Simulation summary

Formula; Symmetry; System; Theory; Remark; Calculated band gap [eV]; expt.
hexagonal ordered Pd₂Ge₀.₅Si₀.₅; #187; pressurized to 1.5 GPa; DFT (PBEsol); -; 0.00; -
fluorite CdF2; Fm-3m; at 1.5 GPa; GW (G0W0 from PBE); -; 5.63; CdF2 (Fm-3m) at ambient pressure: band gap 8.0 eV (approximate)
tetragonal ordered Sn₀.₅Si₀.₅O₂; #113; -; RPBE; -; 2.15; -
cubic BaLaO₆PPb; #216; -; DFT (PBEsol); -; 2.79; -
KCuO; I4/mmm; on the lattice of RbCuO; DFT (PBEsol); -; 1.12; -
InGa7As8; P3m1; -; PBE0@PBE; -; 1.64; -
cubic CoCr₄MgO₈; #216; -; HSE03; not the ground state; 3.77; -
orthorhombic La₃O₇Ta; #65; +1% biaxial strain parallel to (001); HSE06@PBE; -; 5.28; unstrained La3O7Ta (orthorhombic weberite, Cmcm): band gap 4.6 eV
InSbTe₃; -; two-dimensional structure, both in-plane lattice constants changed by +1.6%; DFT (PBEsol); -; 0.35; -
monoclinic NbO₅Ta; #6; -0.75% biaxial strain parallel to (001); DFT (PBEsol); -; 2.01; -
Sc2In; P63/mmc; -; vdW-DF-cx; -; 0.00; -
hexagonal AlBN₂; #189; pressurized to 1 GPa; HSE06@PBE; -; 3.64; -
2H-SiC; P63mc; -0.5% uniaxial strain along [0001]; DFT (PBEsol); -; 2.18; unstrained SiC (2H, P63mc): band gap 3.2 eV
antiperovskite CdCNi3; Pm-3m; -; DFT (PBEsol); -; 0.00; band gap 0 eV (cubic anti-perovskite, a metal, no gap)
orthorhombic ordered Ca₀.₅Ba₀.₅HfO₃; #38; keeping the CaPbHf₂O₆ lattice; HSE06@PBE; -; 5.51; -
trigonal MoPtSeTe₃; #156; -; DFT-LDA; -; 0.00; -
rhombohedral BiGaIn₂Se₆; #146; +5.4% [112̄0]/[0001] shear strain; PBE0@PBE; -; 1.70; -
trigonal CN₂Ti₂V; #164; -; optB88-vdW; doubtful; 0.00; -
rhombohedral Fe₂S₃; #167; under uniaxial strain of +3% in the [0001] direction, other dimensions fixed; r2SCAN meta-GGA; -; 0.00; -
orthorhombic CuIn₂Pd₃Sn₂; #25; keeping the Pd₃Ag₂CuSn₂ lattice; r2SCAN meta-GGA; -; 0.00; -
hexagonal Ir₅La; #191; -; WC; -; 0.00; band gap 0 eV (D2d, a metal, no gap)
triclinic ordered Sn₀.₂₅Si₀.₂₅Ge₀.₅O₂; #2; -; HSE06@PBE; -; 3.25; -
zinc-blende AlN; -; -; HSE06 hybrid DFT; -; 4.61; band gap 5.34 eV (zinc blende, indirect)
hexagonal Se₂W; #194; keeping the WS₂ lattice; HSE06@PBE; -; 1.02; unstrained Se2W (2H, P63/mmc): band gap 1.3 eV (time-resolved ARPES)
NiAs-type MoN; #194; +0.8% biaxial strain parallel to (112̄0); DFT (PBEsol); -; 0.00; unstrained MoN (phase not stated): band gap 0 eV (a metal, no gap)
rhombohedral Bi₂O₂Te; #160; -; PW91; -; 0.24; -
monoclinic As₂O₇Zn₂; #12; +2% biaxial strain parallel to (010); HSE06@PBE; -; 3.95; -
D019 YAl3; P63/mmc; -; RPBE; -; 0.00; -
monoclinic ordered Ga₀.₂₅Al₀.₇₅N; #6; -; HSE06+D3(BJ)-ATM; -; 4.93; Ga0.25Al0.75N (alloy, wurtzite, P63mc): band gap 5.25 eV (film, 300 K, deep-UV photoluminescence)
ζ-Nb₂O₅; -; -; mBJ; -; 3.31; Nb2O5 (amorphous): band gap 3.4 eV
beta-tridymite O₂Si; #194; +4.5% [11̄00]/[112̄0] shear strain; DFT (PBEsol); -; 5.38; unstrained O2Si (quartz, P3121): band gap 9.0 eV (approximate)
cubic As₂Sn₃; #224; keeping the Zn₃As₂ lattice; HSE03; -; 0.00; -